DFT results

r2SCAN run on InGa6Sb7 [R3m] (remark: doubtful: the gap is so narrow that the bands may be crossed or inverted) finished: calculated Eg^dir = 0.079 eV
PBEsol+DMFT run on manganese tetraboride [Immm], biaxially strained by +2.4% in the (100) plane finished: largest paramagnetic-state d-shell local moment at long times = 0.436 μ_B, largest unscreened (instantaneous) d-shell local moment = 1.812 μ_B, quasiparticle mass renormalization = 1.831
HSE06 run on Zn5HgS6 [P1] finished: calculated Eg = 2.11 eV
HSE06+D3(BJ) run on C10H12O8 [P-1], at 3 GPa finished: electron effective mass m* = 3.98 m_e
r2SCAN run on YScCu2O4 [P-3m1], -1.2% biaxial strain in the (0001) plane finished: lattice parameter along the a axis = 3.343 Å, lattice parameter c = 11.47 Å, density ρ = 4.861 g/cm³, average nearest-neighbour interatomic distance = 1.916 Å, shortest Y–neighbor distance in the first coordination shell = 2.231 Å, maximum distance from Y to its first-shell neighbors = 2.231 Å
r²SCAN+rVV10 run on RuTeCl [P-1], P-1 site ordering, fraction of unlike pairs = 54% finished: volume = 22.8 A^3/atom
PBEsol run on Sc4Pt2PdNi [R-3m] finished: volume = 16.9 A^3/atom
SevenNet-l3i5 (machine-learned potential) run on MnZn2 [Pmn21] finished: volume = 14.1 A^3/atom
PET-MAD-S 1.6+D3(BJ) (machine-learned potential) run on MgHg3Se3Te [P3m1], -1.5% biaxial strain in the (11-20) plane finished: strain-induced change in total energy = 2.312 meV atom⁻¹, mean in-plane stress (negative in compression) = -0.842 GPa
MACE-MPA-0 (machine-learned potential) run on BaFe2P4O14 [C2/c] (remark: not the ground state) finished: volume = 13.2 A^3/atom [expt.: volume = 12.44 Å³/atom (298 K, diffraction)]
LDA run on Sn4C2TeSe [P-6m2] finished: volume = 19.4 A^3/atom
r²SCAN+rVV10 run on LaMnSbO6 [P312], +2% (0001) biaxial strain, out-of-plane dimension fixed finished: total magnetic moment per atom = 0.33 μ_B/atom
PBEsol run on Ti5MoRh4 [P4/mmm] finished: mean density of states in a window of roughly ±0.2 eV centred on EF = 0.894 states/eV per atom
LDA (VWN) run on MnSeTe [P3m1] finished: total magnetic moment per atom = 0.99 μ_B/atom
PBEsol+SOC run on Ag2CoNiAl4 [P4mm] finished: calculated Eg = 0.00 eV
PBEsol run on gallium monoxide [Imm2] finished: reciprocal of the direction-averaged inverse hole effective mass = 0.541 m_e, shear modulus (VRH average) = 40.07 GPa, Young's modulus (Voigt–Reuss–Hill average) = 100.6 GPa, Voigt-Reuss-Hill Poisson ratio ν_VRH = 0.256, longitudinal sound velocity vl (polycrystalline) = 5.131 km/s
HSE06 run on In3P2Sb [I4/mmm], P = 3 GPa finished: volume = 22.3 A^3/atom
r2SCAN run on Zn2SiTe4 [I-42m] finished: electron effective mass m* = 0.57 m_e
LDA run on HfTiZr2Se2Te6 [P1] (remark: doubtful: it includes the strain energy of another functional's geometry) finished: ΔHf = -0.91 eV/atom
HSE06 run on monoclinic Pt3Si, biaxially strained by +0.75% in the (001) plane finished: mean density of states in a window of roughly ±0.2 eV centred on EF = 0.142 states/eV per atom
HSE06 run on MoSn2S5Se [P3m1] (remark: doubtful: it includes the strain energy of another functional's geometry) finished: ΔHf = -0.35 eV/atom
r²SCAN+D3(BJ) run on SeOI2 [P21/c], P = 1 GPa finished: reciprocal of the direction-averaged inverse hole effective mass = 1.108 m_e
rev-vdW-DF2 run on NiS2F2 [C2/m] finished: mean density of states in a window of roughly ±0.2 eV centred on EF = 0.502 states/eV per atom, spin polarization near EF = -63.23 %, maximum local spin moment = 1.523 μ_B
HSE06 run on In2Ga3Al3As8 [P3m1], P3m1 order with 30% unlike pairs finished: density ρ = 4.798 g/cm³, average nearest-neighbour interatomic distance = 2.481 Å, lattice parameter along the a axis = 4.077 Å, lattice parameter c = 26.91 Å